Calculated properties

Within HSE06, akimotoite (MgSiO3) (R-3) (+3% biaxial strain in the (11-20) plane, other dimensions held) is found to have a calculated smallest direct gap of 7.486 eV, a median optical excitation energy of 14.93 eV, a total energy per atom referenced to zero strain of 21.84 meV atom⁻¹ and a mean in-plane stress σ$_{∥}$ (positive = tensile) of 12.89 GPa. As measured, unstrained MgSiO3 (enstatite, Pbca) has a band gap of 8.8 eV (300 K, normal-incidence specular reflectance). Within HSE06, NiAs-type MgTe (P63/mmc) (+2% uniaxial strain along [11-20], other dimensions held) is found to have a calculated smallest direct gap of 2.517 eV, a direction-averaged hole mass m$_{h}$ (harmonic mean) of 0.303 m₀, a total energy per atom referenced to zero strain of 2.742 meV atom⁻¹ and a tension-positive uniaxial stress of 1.553 GPa. As measured, unstrained MgTe (F-43m) has a band gap of 3.5 eV (quoted in the Experimental column of Table 1). Within PBE0, Ca6SSe3Te2 (C2/m) is found to have a calculated smallest direct gap of 3.407 eV. Within HSE06, Sn$_{4}$GeTe$_{5}$ (I4, tetragonal) (under biaxial strain of +3% in the (001) plane) is found to have a calculated smallest direct gap of 0.876 eV. CuAg$_{3}$Hg$_{2}$Si$_{2}$S$_{8}$ (P1, triclinic) (0.5 GPa) was studied in M06-HF, where its calculated smallest direct gap equals 7.009 eV. Within B3LYP, Mg$_{2}$Ge$_{5}$ZnO$_{8}$ (P4mm, tetragonal) is found to have a calculated smallest direct gap of 2.439 eV and a median optical excitation energy of 7.482 eV. Within M11, β-BBO (BaB$_{2}$O$_{4}$) is found to have a calculated smallest direct gap of 11.78 eV. Within SCAN, HfTi3O8 (C2/m) is found to have a calculated smallest direct gap of 2.282 eV. CuInSi$_{2}$O$_{6}$ (R3, rhombohedral) (under biaxial strain of -0.5% in the (0001) plane) was studied in r²SCAN, where its calculated smallest direct gap equals 0.842 eV. Within TASK, Be$_{2}$CdZn$_{2}$Se$_{5}$ (I-4m2, tetragonal) is found to have a calculated smallest direct gap of 2.988 eV. Ge2Sn2TeSSe2 (Cm) was studied in vdW-DF-C09, where its calculated smallest direct gap equals 0.549 eV. Within AM05, AlHf$_{2}$NbO$_{8}$ (I-4m2, tetragonal) (biaxially strained by -2.4% in the (001) plane, cell otherwise fixed) is found to have a calculated smallest direct gap of 2.557 eV. BeCd$_{3}$S$_{2}$Se$_{2}$ (R3m, rhombohedral) was studied in PBE0, where its calculated smallest direct gap equals 2.488 eV. C$_{2}$Cl$_{4}$N$_{3}$P (Cmcm, orthorhombic) (1.5 GPa) was studied in GW (G₀W₀@PBEsol), where its calculated smallest direct gap equals 5.760 eV. La3LuSc2O9 (P3m1) was studied in SCAN, where its calculated smallest direct gap equals 3.240 eV. Within HSE06, Pb$_{2}$MgS$_{3}$ (I4/mmm, tetragonal) (in the unit cell of Pb$_{2}$CdS$_{3}$) is found to have a calculated smallest direct gap of 1.859 eV. ZnPbHg$_{6}$S$_{8}$ (Pm, monoclinic) was studied in HSE06, where its calculated smallest direct gap equals 1.455 eV. ZnSnCl6 (R-3) was studied in GLLB-SC, where its calculated smallest direct gap equals 3.669 eV. BaBiSe$_{2}$F (P4/nmm, tetragonal) was studied in HSE06, where its calculated smallest direct gap equals 1.105 eV. KInS$_{2}$ (Pna2$_{1}$, orthorhombic) was studied in HSE06, where its calculated smallest direct gap equals 3.147 eV. BaLaCuS2Se (Cmcm) (+3% biaxial strain in the (100) plane) was studied in BEEF-vdW, where its calculated smallest direct gap equals 1.427 eV. CS$_{14}$ (R-3m, rhombohedral) was studied in HSE06+D3, where its calculated smallest direct gap equals 3.773 eV. Within LDA (VWN), 3R-Lu$_{2}$CCl$_{2}$ (2 GPa) is found to have a calculated smallest direct gap of 0.903 eV. Within HSE06, CdS (R3m, rhombohedral) (-1.5% uniaxial deformation along [1-100]) is found to have a calculated smallest direct gap of 2.166 eV, a total energy per atom referenced to zero strain of 1.088 meV atom⁻¹ and a tension-positive uniaxial stress of -0.982 GPa. When unstrained CdS (P63mc) is measured, the band gap is 2.5 eV.